First-principles data

CuAl2-type Zr2Ni by r²SCAN => ΔEf -0.3 eV/atom [measured: formation enthalpy = -93.61 kJ/mol (298 K, direct synthesis calorimetry)]
orthorhombic germanium selenide, (100) slab by band alignment in G0W0 (on r2SCAN's bands) => quasiparticle ionisation energy (IE) from G_0W_0 5.50 eV, EA (G0W0, most stable surface) 3.94 eV [measured: ionisation energy = 5.12 eV (orthorhombic layered, (100) face, UPS); GeSe (Pnma): electron affinity = 4.27 eV (ionisation energy less the band gap)]
trigonal cesium antimony chloride in P-3m1 by HSE06 => calculated smallest valence-to-conduction band separation at the same k-point 3.00 eV [measured: Cs3Sb2Cl9 (orthorhombic beta phase, Pnma): optical gap = 2.98 eV (UV-vis diffuse reflectance)]
trigonal TlMnSbO6 in P312 by r2SCAN+U => largest local moment 2.60 μB, net magnetization 0.00 T, FM stabilisation energy against the most favourable competing order -1 meV per magnetic atom
HfO2: polar orthorhombic HfO2 with 1 Al and 3 H added, and 1 Hf removed, structure fab42d by our DFT code (PBEsol) => E_rel (start = 0) 0.56 eV
Ge in Al35Ga12In1N48 at −2% strain by VASP (PBEsol, Makov-Payne) => (+/−) CTL depth -0.0882 eV, effective Hubbard U of the defect 0.272 eV, E_opt 1.53 eV
Cl-Si(O)(O)-Si-OH surface dimer by Quantum ESPRESSO (PBE, equivalent core) => Si 2p chemical shift for the right-hand atom 1.09 eV
tetragonal LaTh2SbO4 in P4/mmm by PBE => ΔEf -3.1 eV/atom
Chevrel MgMo6S8 by r²SCAN => net magnetic moment μ 0.0 Bohr magnetons per atom
tetragonal TbRu2Ge2 in I4/mmm, (001) slab by learned potential, on a structure that it relaxed and DFT didn't => hydrogen adatom adsorption energy Ead predicted by an ML potential on its own relaxed structure 0.06 eV, E_ads(CH3) from MLIP relaxation 0.54 eV, MLP-predicted Ead of H minus that of CH3 on the MLP-relaxed structure -0.48 eV
marcasite-type ruthenium diantimonide by PBE => ρ_calc 8.73 g/cc, decomposition energy (negative if stable) -121 meV/atom, atomisation energy per atom 4.27 eV/atom, Fermi-level density of states 0.03 per eV per atom [measured: density = 9.063 g/cm³ (loellingite, 298 K)]
rhombohedral Ba3ErRhO6 in R-3c by r²SCAN => surface energy weighted by Wulff facet area fractions 1.01 J m-2, dominant facet family's share of the equilibrium crystal shape (ECS) area 55 %, particle flatness (Wulff model) 1, elongation of the Wulff polyhedron 1.66, equilibrium morphology sphericity 0.91, energy of formation for a particle 5 nanometres in size -2.656 eV/atom
orthorhombic lead bromide iodide (PbIBr) in Pnma by r2SCAN+rVV10 => ρ_calc 6.81 g/cc, decomposition energy (negative if stable) -2 meV/atom, atomisation energy per atom 2.91 eV/atom
Si: the Si(001) surface with 2 O and 4 H added, and 2 Si removed, structure b7f190 by our DFT code (PBEsol) => E_rel (start = 0) -0.30 eV
SrCa4O5 in R-3m by r²SCAN => calculated electronic band gap 4.0 eV
tetragonal RbYO2 in I-42d by r²SCAN => net magnetic moment μ 0.0 Bohr magnetons per atom
PaBO4 in I41/amd by r²SCAN => calculated smallest valence-to-conduction band separation at the same k-point 3.06 eV
Sb in Ir at 800 °C by PBEsol energies in the five-frequency model => solute diffusion activation energy 4.05 eV
AlN: AlN with 5 N added, in charge state +2, structure a9b2ab by our DFT code (PBEsol) => E_rel (start = 0) 0.75 eV
orthorhombic AcSi2P2N7 in Pmn2_1 by HSE06 => calculated electronic band gap 5.0 eV
orthorhombic BaNiSi in Pnma by r²SCAN => net magnetic moment μ 0.0 Bohr magnetons per atom
tetragonal CsCo2P2 in I4/mmm by r2SCAN+rVV10 => net magnetic moment μ 0.0 Bohr magnetons per atom
zhangpeishanite (barium fluorochloride) by r²SCAN => ρ_calc 4.53 g/cc, decomposition energy (negative if stable) -54 meV/atom, atomisation energy per atom 5.02 eV/atom [measured: density = 4.51 g/cm³ (tetragonal, 291 K)]
monoclinic Na3LuBr6 in P2_1/c by r2SCAN with spin-orbit coupling, ΔSCF scaled to measurement => A-band (¹S_0 → ³P_1) absorption energy EA of trivalent bismuth 3.29 eV